First-principles data

We ran HSE06@PBE on Pt$_{4}$S$_{5}$Se$_{3}$ (Cm, no. 8) and found that its computed smallest direct gap is 1.513 eV.

When LiBiO$_{3}$ (lithium bismuthate) (R-3, no. 148) (at the lattice parameters of LiNbO$_{3}$) is calculated with PBEsol, the lowest optical phonon at the zone centre (negative if imaginary) is 95.35 cm⁻¹.

When a sheet of ZrTiSe4 (-1% biaxial strain in its plane) is calculated with PBEsol, the density of states within about 0.2 eV of the Fermi level is 0.197 states/eV per atom, the energy relative to the unstrained cell is 2.153 meV/atom and the mean in-plane stress, positive in tension is -0.848 N/m.

When GeSi2N4 (Cc) (-0.75% biaxial strain in the (001) plane) is calculated with HSE06@PBE, the computed band gap is 5.06 eV.

We ran TPSS on ZnCdAsCl (R3m, no. 160) (remark: doubtful: it includes the strain energy of another functional's geometry) and found that its formation energy is -0.38 eV per atom.

We ran PBEsol on RbAgAu6S4 (Cm) and found that its hole mass (harmonic mean over directions) is 1.761 m_e.

We ran PBE+D3(BJ) on InGaSSe (P-6m2) (remark: without LO-TO splitting) and found that its highest zone-center phonon frequency is 317 cm⁻¹.

We ran SevenNet-l3i5 (machine-learned potential) on Ni$_{3}$Pd$_{3}$CoMn (P-4m2, no. 115) (uniaxially strained by -2% along [001]) and found that its volume is 12.9 Å³ per atom.

When a 2D sheet of MoWO$_{4}$ is calculated with PBE, the electron affinity is 5.31 eV.

When GdOBr (gadolinium oxybromide) (P4/nmm, no. 129) ((001) biaxial strain, ε = -3%) is calculated with HSE06, the computed band gap is 5.62 eV.

When Ta (Im-3m) is measured, the volume is 18.01 Å³/atom (diffraction). We ran LDA on alpha-tantalum metal and found that its volume is 17.2 Å³ per atom.

We ran PBEsol on Sc$_{3}$LuLa$_{4}$O$_{12}$ (P-1, no. 2) (uniaxially strained by -1% along [001]) and found that its volume is 13.4 Å³ per atom.

We ran SevenNet-l3i5+D3(BJ) (machine-learned potential) on PbSiP2 (P3m1) (-0.8% biaxial strain in the (0001) plane) and found that its volume is 24.5 Å³ per atom.

Experiment gives ZnO (P63mc) a shear modulus of 45 GPa (wurtzite), a Young's modulus of 123 GPa, a C11 of 210 GPa (single crystal), a C12 of 121.1 GPa (single crystal) and a C13 of 105.1 GPa (single crystal). When B4 zinc(II) oxide is calculated with revPBE+D3(BJ), the shear modulus (Hill average) is 36.44 GPa, the Young's modulus (Hill average) is 100.1 GPa, the elastic constant C11 is 183.7 GPa, the elastic constant C12 is 113.9 GPa and the elastic constant C13 is 98.44 GPa.

When ZrAgKS$_{3}$ (Cmcm, no. 63) is calculated with PBE (remark: doubtful), the mean electron effective mass is 0.81 electron masses.

When Au2CuClBr2 (P3m1) is calculated with LDA (remark: doubtful), the density of states within about 0.2 eV of the Fermi level is 0.307 states/eV per atom.

We ran LDA on A15 Nb3Pt (Pm-3n) and found that its density of states within about 0.2 eV of the Fermi level is 1.245 states/eV per atom.

When a 2D sheet of TiZrS$_{6}$ (in-plane ε$_{xx}$ = ε$_{yy}$ = +1.5%) is calculated with PBEsol, the mean distance to the nearest neighbour is 2.298 Å, the height between the outermost atoms is 5.702 Å, the shortest distance from Zr to its first shell of neighbours is 2.569 Å and the longest distance from Zr to its first shell of neighbours is 2.698 Å.

We ran r²SCAN on SnNiCu$_{2}$ (F-43m, no. 216) (at p = 10 GPa) and found that its computed band gap is 0.00 eV.

When Ru$_{2}$CuP$_{2}$I$_{2}$ (F-43m, no. 216) (uniaxially strained by -1% along [111]) is calculated with PET-MAD-S 1.6 (machine-learned potential), the volume is 21.9 Å³ per atom.

When Al$_{2}$GaSb$_{3}$ (Imm2, no. 44) is calculated with r2SCAN+rVV10, the mean electron effective mass is 0.17 electron masses.

We ran PBE on ZrSi$_{5}$C$_{6}$ (P31m, no. 157) and found that its computed smallest direct gap is 1.404 eV.

In the lab, HfO2 (P21/c) at ambient pressure shows a volume of 11.53 Å³/atom (diffraction). When HfO2 (Pca21) (at 8 GPa) is calculated with MACE-MPA-0 (machine-learned potential), the volume is 10.9 Å³ per atom.

When Zr3V2S2Se8 (P3m1) is calculated with PBE+D3(BJ), the density is 5.519 g/cm³, the mean distance to the nearest neighbour is 2.574 Å, the lattice constant a is 3.576 Å, the lattice constant c is 29.11 Å and the mean distance from the Zr site to its 6 nearest neighbours is 2.637 Å.